Calculated properties

Crystal	Symmetry	Case	Method	Remark	Result	expt.
CdHg3Zn4Se8	P3m1	+1.6% biaxial strain in the (10-10) plane	PBEsol	-	volume per atom 26 Å³ per atom	-
YCr4C4	I4/m, #87	-	r2SCAN	-	density of electronic states g(E) within roughly 0.2 eV on either side of the Fermi level 0.487 states/eV per atom; spin polarization near the Fermi level 32.80 %; maximum local spin moment 1.090 Bohr magnetons	-
Pd5NiGe4	Pm	-0.75% uniaxial strain along [100]	HSE12s	-	volume per atom 15 Å³ per atom	-
alpha-MnSO4	-	+3% shear strain between [010] and [100]	r2SCAN	-	net spin moment 0.8 μB per atom	-
LaCu2Ga2	P4/nmm	on the lattice of LaIr2Ga2	PBEsol	-	density of electronic states g(E) within roughly 0.2 eV on either side of the Fermi level 0.679 states/eV per atom	-
alpha-TiCu4	-	-	PET-OMat-S (machine-learned potential)	-	volume per atom 13 Å³ per atom	-
SnZn5Te6	P3m1, #156	-	r2SCAN	-	crystal density 5.438 g cm⁻³; average nearest-neighbor distance ⟨dNN⟩ 2.677 Å; lattice parameter a 4.336 Å; unit-cell parameter c 22.72 Å; average nearest-neighbor distance at the 4-coordinate Sn site 3.103 Å	-
Ca4Se3	R-3m	+1.5% biaxial strain in the (11-20) plane	PBEsol	-	density of electronic states g(E) within roughly 0.2 eV on either side of the Fermi level 0.225 states/eV per atom; strain-induced change in total energy 3.105 meV per atom; avg. in-plane stress (+ = tension) 1.201 GPa	-
L21 FeCo2Ge	-	-1% biaxial strain in the (001) plane	mBEEF	-	volume per atom 11 Å³ per atom	-
PdNi5	P-62m, #189	-	HLE17	-	net spin moment 0.6 μB per atom	-
Zr4WGe3	I4/mcm, #140	-	r2SCAN	-	formation energy per atom -0.7 eV per atom	-
F	R-3m, #166	-	r2SCAN+D3(BJ)	doubtful: two programs disagree under rVV10	hole conductivity effective mass (directional harmonic mean) 4.354 m_e	-
ullmannite-type IrBiSe	-	-	WC	-	computed minimum direct band gap 1.029 eV	-
Ag3CuSe2	R32	-1% biaxial strain in the (11-20) plane	HSE03	-	computed minimum direct band gap 0.618 eV; strain-induced change in total energy 1.171 meV per atom; avg. in-plane stress (+ = tension) -0.867 GPa	-
UAsTe	P4/nmm, #129	-	MVS	-	net spin moment 0.8 μB per atom	UAsTe (I4/mmm): saturation moment per atom 0.43 μB (magnetization)
Ir3AgCu4	Cm	+0.5% biaxial strain in the (001) plane	r2SCAN	-	volume per atom 14 Å³ per atom	-
Ga2Sc4N3P3	P3m1, #156	-	GAM	-	computed minimum direct band gap 0.598 eV	-
K3ClBr2	P-3m1, #164	-	r2SCAN-L	-	formation energy per atom -2.0 eV per atom	-
V7Co	I4/mmm, #139	-	MACE-MPA-0 (machine-learned potential)	-	C44 45.78 GPa; VRH Poisson's ratio 0.378; longitudinal wave speed cL in a polycrystal 6.457 km/s; shear sound speed (polycrystalline) 2.857 km/s; ΘD (elastic) 408.6 K	-
In3Ga2BSb6	P3m1	-	PET-OMAD-S (machine-learned potential)	-	wavenumber of the lowest-lying optical phonon at the Brillouin zone centre (negative if imaginary) 22.89 cm^-1	-
MgZnO2	C2/m, #12	+3% biaxial strain in the (001) plane	PET-MAD-S 1.6 (machine-learned potential)	-	volume per atom 10 Å³ per atom	-
MnTiF6	Fm-3m, #225	-1.5% biaxial strain in the (111) plane, other dimensions held	optB88-vdW	-	net spin moment 0.6 μB per atom	-
Ca3Co3PbSn2	Imm2, #44	-	PBE	-	net spin moment 0.1 μB per atom	-
C10H10F6IN2P	C2/m, #12	-1.5% biaxial strain in the (100) plane	HSE06+D3(BJ)	-	computed VBM–CBM gap 4.7 eV	-
Nb2Re2S5Te3	P3m1, #156	+1% biaxial strain in the (0001) plane	LDA	-	density of electronic states g(E) within roughly 0.4 eV on either side of the Fermi level 0.748 states/eV per atom	-
cubic CdS	F-43m, #216	-	SCAN	-	computed VBM–CBM gap 1.5 eV	band gap 2.4 eV (sphalerite)
Ga2Al2PSb3	C2, #5	-	MACE-MPA-0 (machine-learned potential)	-	ΘD (elastic) 280.8 K	-
Pb4Sn4SeTe7	R3m	at 1.5 GPa	PBEsol	doubtful: the gap is so narrow that the bands may be crossed or inverted	computed VBM–CBM gap 0.1 eV	-
Au2SnBi	P3m1, #156	-	SevenNet-l3i5 (machine-learned potential)	-	formation energy per atom -0.1 eV per atom	-
Nb3AlN2	P6_3/mmc, #194	-	PBEsol	-	formation energy per atom -0.9 eV per atom	-
Sc3SbSTe5	R3m, #160	-	r2SCAN+D3(BJ)	doubtful: the result may have an error that comes from the set-up or the analysis	avg. 1NN shell distance (Sc site) 2.848 Å	-
GeCoSi	Pnma, #62	-	PBEsol	-	density of electronic states g(E) within roughly 0.4 eV on either side of the Fermi level 0.498 states/eV per atom	-